Computed values

Mg5InAl (P4/mmm, no. 123) by r²SCAN → E_form 0.0 eV per atom
Sr2PtAl (R3m, no. 160) by GGA-PBEsol → θ_D from the mean sound velocity 120.6 K
In2S2Se (Imm2, no. 44) by PET-OMAD-S+D3(BJ) (machine-learned potential) (remark: without LO-TO splitting) → highest optical phonon frequency at Γ 303 cm^-1
NaLaLiInCl6 (R3, no. 146) by r²SCAN+rVV10 → E_form -2.1 eV per atom
K2MgHfTe4 (I-42m, no. 121) by GGA-PBEsol → calculated minimum direct band gap 1.756 eV
GeCu2O4 (C2/c, no. 15), uniaxially strained by +2.4% along [100] by GGA-PBEsol → total magnetic moment per atom 0.0 μ_B/atom
ScNbO4 (Cmc2_1, no. 36) by MACE-MPA-0 (machine-learned potential) → E_form -3.1 eV per atom
hexagonal MoSi2, sheared by +1.8% between the [1-100] and [0001] axes by PET-OMAD-S (machine-learned potential) → strain energy per atom 1.650 meV atom⁻¹, shear stress σ_s 2.253 GPa
In4P3Bi (P-43m, no. 215) by GFN1-xTB (tight binding) → atomic volume 30 Å3/atom
Pt2Zn4AlSi (P-6m2) by WC → electronic DOS in a window of about ±0.2 eV centered on the Fermi energy 0.160 states/eV per atom
MgAu2SiSe4 (Pmn21) by r²SCAN → low-frequency dielectric constant 11
Cs2SbF5 (Cmcm, no. 63) by r²SCAN → E_form -2.8 eV per atom
half-Heusler NaZnSb (F-43m, no. 216) by r²SCAN → hole conductivity effective mass (directional harmonic mean) 0.076 m0
HgPbF6 (R-3, no. 148) by GGA-PBEsol → atomic volume 17 Å3/atom
CsSiH2 (C2, no. 5) by r²SCAN → ρ 2.447 g/cm3, average nearest-neighbor distance 1.922 Å, lattice parameter a 12.28 Å, b-axis lattice constant 5.778 Å, unit-cell edge length c 8.312 Å, angle β between the conventional lattice vectors a and c 131.4 degrees
Ti4AlC2S (P-6m2) by HSE → electronic DOS in a window of about ±0.2 eV centered on the Fermi energy 0.183 states/eV per atom, isotropic shear modulus μ (Hill approximation) 142.2 GPa, Hill Young's modulus E_H 333.4 GPa, elastic modulus C11 365.0 GPa, elastic modulus C12 75.75 GPa, elastic modulus C13 78.33 GPa
La2O2S (I4/mmm, no. 139) by r²SCAN → lattice parameter a 3.960 Å, unit-cell edge length c 12.56 Å, ρ 5.766 g/cm3, average nearest-neighbor distance 2.554 Å, mean bond length at the S site for 22-fold coordination 3.695 Å [experimental value: La2O2S (P-3m1): density 5730 kg/m³, or 5.73 g/cm³]
LiAg3I4 (I-42m, no. 121), +1% (001) biaxial strain by TM → calculated minimum direct band gap 2.036 eV
LuYO3 (P2_1/m, no. 11) by N12 → ε_∞ (isotropic average) 3.617, n_∞ (orientational average) 1.902
Pt2Si (I4/mmm) by r²SCAN → lattice parameter a 3.942 Å, unit-cell edge length c 5.961 Å, ρ 14.99 g/cm3, average nearest-neighbor distance 2.471 Å, mean bond length at the Pt site for 10-fold coordination 2.700 Å [experimental value: a = 3.93, c = 5.91 Å (tetragonal), density 15.196 g/cm³ (α, ZrH2 type, at 34 at.% Si, X-ray density)]
TiCu3Zn4 (P4/mmm) by GGA-PBEsol → bulk modulus K 130 GPa
RbYS2 (P6_3/mmc, no. 194) by GGA-PBEsol → atomic volume 26 Å3/atom [experimental value: RbYS2 (R-3m): volume 26.95 Å³/atom (302 K, diffraction)]
SrInClBr2 (P2_1/m, no. 11), -2.4% (001) biaxial strain by HSE12s → calculated minimum direct band gap 3.588 eV
Ra2SrS3 (Immm, no. 71) by r²SCAN → atomic volume 33 Å3/atom
NbNi2Cu (I4/mmm, no. 139) by HSE → calculated band gap E_g 0.0 eV
chalcopyrite CuGaTe2 (I-42d), +3% uniaxial strain along [110] by DD-PBE0 → calculated band gap E_g 0.8 eV [experimental value: unstrained CuGaTe2 (chalcopyrite, I-42d): band gap 1.24 eV (direct)]
GaAs by PET-OMAD-S (machine-learned potential) → isotropic shear modulus μ (Hill approximation) 37.59 GPa, Hill Young's modulus E_H 94.23 GPa, elastic modulus C11 97.14 GPa, elastic modulus C12 46.93 GPa, elastic modulus C44 49.27 GPa, Hill-averaged Poisson ratio 0.253 [experimental value: shear modulus 46.6 GPa, Young's modulus 116 GPa, C11 118.8 GPa (single crystal, 293 K, ultrasonic), C12 53.8 GPa (zincblende, 300 K, recommended value), C44 59.4 GPa (zinc blende, 300 K), Poisson's ratio 0.29 (sphalerite)]
Li4AuNI2 (Immm, no. 71) by GGA-PBEsol (remark: doubtful) → ε_∞ (isotropic average) 5.419, n_∞ (orientational average) 2.328
InSbSe4 (C2/m, no. 12) by optB88-vdW → θ_D from the mean sound velocity 169.9 K
ordered Sc2Se1.75S1.25 (C2, no. 5) by LDA (remark: doubtful: it includes the strain energy of another functional's geometry) → E_form -1.9 eV per atom
SrFeIrSe6 (P312) by HSE (remark: doubtful) → atomic volume 24 Å3/atom
Ag2Sb (Fm-3m) by HSE → atomic volume 23 Å3/atom